First-principles data

Q: What does r2SCAN+U give for Ho2Mn2O7 (space group Imm2) (remark: 4f moments left out; the magnetic order is undecided)?
A: The net spin moment is 0.55 μB per atom.
In the lab, Ho2Mn2O7 (Fd-3m) shows a saturation moment per atom of 1.127 μB (powder, SQUID saturation magnetisation at 5 K).

Q: What does r2SCAN give for Ir2Au2Be3 (space group I4/mmm)?
A: The ΔE_f is -0.44 eV per atom.

Q: What does r2SCAN give for SrRu4O12 (space group P2/m)?
A: The area-weighted mean surface energy from the Wulff construction is 0.25 J m⁻², the relative area of the most exposed facet family in the Wulff construction is 41 %, the flatness of the equilibrium crystal habit is 1.62, the elongation of the Wulff polyhedron is 1.19, the equilibrium crystal shape (ECS) sphericity Ψ is 0.85 and the E_form (5 nm NP) is -1.176 eV per atom.

Task: estimate the r2SCAN result for ordered In0.5Ga0.5F3 (space group R-3).
Answer: high-frequency dielectric constant ε_∞ (r2SCAN) 2.29

Q: What does PBEsol give for CoNi2Rh2IrPt4 (space group P4mm) (remark: the magnetic order is undecided)?
A: The net spin moment is 0.00 μB per atom.

Q: What does r2SCAN+rVV10 give for Ag3VSe4 (space group Pmn21)?
A: The cell volume per atom is 24.7 Å^3/atom.

Task: estimate the PBEsol result for MgZrRh2 (space group Fm-3m).
Answer: ΔE_f -0.77 eV per atom

Task: estimate the r2SCAN result for Ba4Ti4Ge5O22(100) (space group C2/m).
Answer: surface energy σ 1.07 J m⁻²